According to r²SCAN+U, epsilon-Fe2O3 has a ΔEf of -1.67 eV atom⁻¹. In experiments on it, the formation enthalpy is -797.9 kJ/mol (acid solution calorimetry). At the r²SCAN+rVV10 level, SnGe3As4 (P-6m2) shows a ΔEf of -0.02 eV atom⁻¹.